Simulation summary

1. HfMn6Sn6 (space group P6/mmm), moments aligned ferromagnetically: PBE N(E) within ~0.4 eV of E_F 0.544 states/eV per atom, spin polarization near E_F -4.47 %, largest single-site spin moment (m_max) 2.349 μ_B; vs measured: HfMn6Sn6 (P6/mmm): ordered moment = 2.18 μB (powder, for Mn, 2 K, neutron diffraction)
2. MnCdZn2O4 (space group P3m1): PBE formation energy from the elements -1.27 eV atom⁻¹
3. Zn3SeTe2 (space group P3m1): PBEsol computed E_g (direct) 0.494 eV
4. SrCaC2O6 (space group Pmc21), under biaxial strain of +1.5% in the (001) plane: r2SCAN strain energy per atom 1.587 meV atom⁻¹, average of the two in-plane principal stresses (tension taken as positive) 1.566 GPa
5. TaW3S4Se4 (space group P3m1): PBE (remark: doubtful: it includes the strain energy of another functional's geometry) formation energy from the elements -0.72 eV atom⁻¹
6. WCo3PtNi3 (space group P-4m2): MACE-MPA-0 (machine-learned potential) volume 12.0 Å3/atom
7. fcc Ca (space group Fm-3m): PBE N(E) within ~0.2 eV of E_F 1.309 states/eV per atom
8. B2NAs (space group P-6m2): LDA (remark: without LO-TO splitting) maximum zone-center phonon frequency (no LO-TO splitting) 1218 cm-1
9. GeTi3O8 (space group P312), -1.5% uniaxial strain along [0001]: PBEsol (remark: doubtful) hole effective mass (harmonic mean over directions) 1.762 m_e
10. RuCoNi2Si8 (space group Cmmm): r2SCAN N(E) within ~0.4 eV of E_F 0.238 states/eV per atom
11. BaZnF4 (barium zinc fluoride) (space group R-3m): PBEsol D_calc 5.198 g cm⁻³, average nearest-neighbour interatomic distance 2.217 Å, cell parameter a 4.137 Å, c 18.02 Å, average of the 8 shortest interatomic distances from the Zn site 2.311 Å
12. CsReN2F2 (space group C2/c), -1% uniaxial deformation along [100]: PET-OMat-S+D3(BJ) (machine-learned potential) volume 19.4 Å3/atom
13. WVO4 (space group Cmmm), spins ferromagnetic: PBE cell parameter a 6.634 Å, unit-cell parameter b 6.846 Å, c 2.856 Å, D_calc 7.651 g cm⁻³, average nearest-neighbour interatomic distance 1.964 Å
14. NiAl2 (space group Fm-3m), on the lattice of RhAl2: LDA N(E) within ~0.2 eV of E_F 0.457 states/eV per atom, mean Fermi speed 8.725 10⁵ m/s, largest single-site spin moment (m_max) 0.000 μ_B
15. HfRuSe4 (space group P4/mmm): r2SCAN (remark: doubtful: it includes the strain energy of another functional's geometry) formation energy from the elements -0.53 eV atom⁻¹
16. ordered Ge0.25Si0.75O2 (space group C2/m), under biaxial strain of +3% in the (100) plane: PBE+D3(BJ) computed bandgap energy 2.98 eV
17. YInGa6N8 (space group C2/m): r2SCAN formation energy from the elements -0.26 eV atom⁻¹
18. AuCu3-type YTl3 (space group Pm-3m): r2SCAN (remark: doubtful) N(E) within ~0.2 eV of E_F 0.458 states/eV per atom
19. t-hafnium oxide, sheared by +4.5% between the [100] and [001] axes: HSE06@PBE computed E_g (direct) 6.621 eV; vs measured: unstrained HfO2 (monoclinic, P21/c): smallest direct gap = 5.61 eV (powder, 300 K, diffuse reflectance)
20. LaRh2As2 (space group P4/nmm), under biaxial strain of -0.75% in the (001) plane: r2SCAN N(E) within ~0.2 eV of E_F 0.600 states/eV per atom, strain energy per atom 1.188 meV atom⁻¹, average of the two in-plane principal stresses (tension taken as positive) -1.263 GPa
21. WTe2, sheet: rev-vdW-DF2 mean 2D Young's modulus 89.19 N/m
22. HfSnGe4Si2O16 (space group Cm), -3% biaxial strain in the (100) plane: r2SCAN volume 9.3 Å3/atom
23. La2ScAlO6 (space group I4/m), -0.8% biaxial strain in the (001) plane: r2SCAN volume 11.9 Å3/atom
24. Cs2AuTlI6 (space group P4/mmm), at a pressure of 8 GPa: PET-OMAD-S (machine-learned potential) volume 33.3 Å3/atom